Simulation summary

crystal & symmetry & case & theory & remark & result & experiment \\
\hline
cristobalite-type BPO$_{4}$ & I$\bar{4}$ & +3% biaxial strain in the (100) plane, other dimensions held & PET-OMAD-S+D3(BJ) (machine-learned potential) & - & strain energy 11.27 meV atom⁻¹; average in-plane stress (σ$_{xx}$ + σ$_{yy}$)/2 (tensile > 0) 5.547 GPa & - \\
tetragonal PtS & - & -3% biaxial strain in the (001) plane & r²SCAN+rVV10 & - & volume 17.9 Å³ per atom & unstrained PtS (P42/mmc): volume 18.36 Å³/atom (diffraction) \\
hcp Zn & - & +4.5% biaxial strain in the (11-20) plane, other dimensions held & PBEsol & doubtful & strain energy 32.28 meV atom⁻¹ & - \\
rock-salt LiI & - & - & PBEsol & - & G$_{H}$ 15.07 GPa; VRH-averaged elastic modulus E 37.03 GPa; C$_{11}$ 42.76 GPa; C$_{12}$ 12.70 GPa; C$_{44}$ 15.10 GPa; frequency of the highest optical mode at Γ in the computed cell 173.1 cm-1 & shear modulus 10.89 GPa (NaCl structure, polycrystal, 298 K, Voigt-Reuss-Hill average of single-crystal constants, from single-crystal elastic constants), Young's modulus 27.45 GPa (NaCl structure, polycrystal, 298 K, Voigt-Reuss-Hill average of single-crystal constants, from single-crystal elastic constants), C11 29.07 GPa (NaCl structure, single crystal, 298 K, adiabatic, ultrasonic), C12 14 GPa (300 K), C44 13.5 GPa (single crystal, 298 K) \\
AlB2N3 & Cmc21 & - & PET-OMAD-S (machine-learned potential) & - & polycrystalline longitudinal sound velocity 12.63 km/s; transverse sound velocity v$_{t}$ of the polycrystalline aggregate 7.584 km/s; Debye characteristic temperature from elastic data 1295 K & - \\
merenskyite (PdTe$_{2}$) & - & at 2 GPa & SCAN & - & calculated energy gap 0.00 eV & PdTe2 (P-3m1) at ambient pressure: band gap 0 eV (a metal, no gap) \\
cubic ScCu$_{2}$In & Fm$\bar{3}$m & on the lattice of TiCu2In & PBEsol & - & mean distance to the closest neighbouring atom 2.664 Å; average nearest-neighbor distance at the 8-coordinate Sc site 2.664 Å & - \\
defect chalcopyrite CdGa2Se4 & I-4 & - & PBEsol & - & C$_{13}$ 30.70 GPa; C$_{33}$ 53.79 GPa; C$_{44}$ 30.20 GPa; Poisson's ratio (Hill) 0.265; polycrystalline longitudinal sound velocity 3.450 km/s; transverse sound velocity v$_{t}$ of the polycrystalline aggregate 1.952 km/s & - \\
fluorite-type ScH$_{2}$ & - & - & PET-OMat-S (machine-learned potential) & - & G$_{H}$ 47.84 GPa; VRH-averaged elastic modulus E 122.7 GPa; C$_{11}$ 132.5 GPa; C$_{12}$ 74.33 GPa; C$_{44}$ 66.80 GPa; Poisson's ratio (Hill) 0.282 & - \\
tetragonal SbAl & I4$_{1}$/amd & - & PBEsol & - & volume 22.3 Å³ per atom & SbAl (F-43m): volume 28.86 Å³/atom (diffraction) \\
rock-salt ScN & - & at 2 GPa & PBE & - & N(E) within ~0.2 eV of E$_{F}$ 0.023 states/eV per atom & - \\
NiAs-type NiTe & P63/mmc & - & PBE & - & volume 19.0 Å³ per atom & volume 18.15 Å³/atom (diffraction) \\
sphalerite (ZnS) & - & - & PET-OMAD-S (machine-learned potential) & without LO-TO splitting & highest phonon wavenumber at q = 0 (without LO–TO splitting) 278 cm-1 & highest zone-centre phonon 278 cm⁻¹ (at 16 K, by Raman scattering) \\
trigonal MgCdSe$_{2}$ & P3m1 & on the lattice of MgZnSe2 & GLLB-SC & - & calculated minimum direct energy gap 3.031 eV & - \\
tetragonal VAlN$_{2}$ & P$\bar{4}$m2 & - & PBEsol & - & transverse sound velocity v$_{t}$ of the polycrystalline aggregate 3.877 km/s; Debye characteristic temperature from elastic data 586.6 K & - \\
Ti2CGe MAX phase & P63/mmc & +1.5% uniaxial strain along [0001], other dimensions held & PBEsol & - & electron-phonon resistivity at 300 K 16.6 uOhm cm & unstrained Ti2CGe (211 MAX phase, P63/mmc): resistivity 30 μΩ cm (300 K) \\
δ′-LiAl$_{3}$ & - & - & PET-OMat-S (machine-learned potential) & - & G$_{H}$ 31.34 GPa; VRH-averaged elastic modulus E 79.47 GPa; C$_{11}$ 99.45 GPa; C$_{12}$ 35.80 GPa; C$_{44}$ 31.03 GPa; Poisson's ratio (Hill) 0.268 & - \\
rhombohedral Al$_{4}$C$_{3}$ & - & - & PBEsol & - & lowest optical phonon frequency at Γ (imaginary shown as negative) 167.8 cm-1; directionally averaged lattice thermal conductivity κ$_{L}$ at 300 K 25.45 W/(m K); lattice thermal conductivity perpendicular to the c axis at 300 K 26.34 W/(m K); lattice contribution to the c-axis thermal conductivity at 300 K 23.66 W/(m K); Tr(κ$_{L}$)/3 at 300 K with zero isotopic mass variance 25.49 W/(m K) & - \\
cubic B$_{4}$As$_{3}$N & P$\bar{4}$3m & - & PBE & - & mixing energy relative to BN and BAs in the F$\bar{4}$3m structure 446.9 meV atom⁻¹ & - \\
W7Ta & P-4m2 & - & r2SCAN & without LO-TO splitting & highest phonon wavenumber at q = 0 (without LO–TO splitting) 259 cm-1 & - \\
body-centered tetragonal In & - & at 4 GPa & PBEsol & - & Debye characteristic temperature from elastic data 113.2 K & In (I4/mmm) at ambient pressure: Debye temperature 108 K \\
pyrite-type FeTe$_{2}$ & Pa$\bar{3}$ & - & PBEsol & - & polycrystalline longitudinal sound velocity 5.175 km/s; transverse sound velocity v$_{t}$ of the polycrystalline aggregate 3.196 km/s; Debye characteristic temperature from elastic data 389.0 K & - \\
tetragonal HfSiC$_{2}$ & P$\bar{4}$m2 & -2% biaxial strain in the (001) plane & revPBE & - & calculated energy gap 0.00 eV & - \\
Ga2PSb & R-3m & - & r2SCAN & - & volume 20.1 Å³ per atom & - \\
hexagonal HfB$_{2}$ & - & +1.5% shear strain between [1-100] and [11-20] & r2SCAN & - & calculated energy gap 0.00 eV & unstrained HfB2 (P6/mmm): band gap 0 eV (a metal, no gap) \\
cubic Rb$_{2}$S & - & +2.25% uniaxial strain along [001] & PBE & doubtful & m$_{h}$* (harmonic average over directions) 2.681 m₀ & - \\
TiMo2Pt & P42/mmc & - & PET-MAD-S 1.6 (machine-learned potential) & without LO-TO splitting & highest phonon wavenumber at q = 0 (without LO–TO splitting) 371 cm-1 & - \\
δ-TiH$_{2}$ & - & - & PET-OMAD-S (machine-learned potential) & - & volume 7.0 Å³ per atom & volume 7.25 Å³/atom (diffraction) \\
trigonal ScAlN$_{2}$ & P3m1 & -1.2% biaxial strain in the (0001) plane & PBEsol & without LO-TO splitting & highest phonon wavenumber at q = 0 (without LO–TO splitting) 675 cm-1 & - \\
rock-salt TiC & Fm-3m & +1.6% biaxial strain in the (110) plane & rVV10 & - & N(E) within ~0.2 eV of E$_{F}$ 0.155 states/eV per atom; average band velocity magnitude at E$_{F}$ 5.483 10⁵ m/s; ħω_p (directional average) 3.525 eV; directionally averaged resistivity–mean free path product 24.05 10⁻¹⁶ Ω m²; strain energy 8.132 meV atom⁻¹; average in-plane stress (σ$_{xx}$ + σ$_{yy}$)/2 (tensile > 0) 7.912 GPa & - \\
cubic BAs & F-43m & +2.4% biaxial strain in the (001) plane & r2SCAN & - & m$_{h}$* (harmonic average over directions) 0.205 m₀; strain energy 14.77 meV atom⁻¹; average in-plane stress (σ$_{xx}$ + σ$_{yy}$)/2 (tensile > 0) 7.184 GPa & - \\
zinc-blende GaAs & F-43m & at 2 GPa & PBE & - & m$_{h}$* (harmonic average over directions) 0.058 m₀ & GaAs (F-43m) at ambient pressure: hole mass 0.48 m_e (density-of-states) \\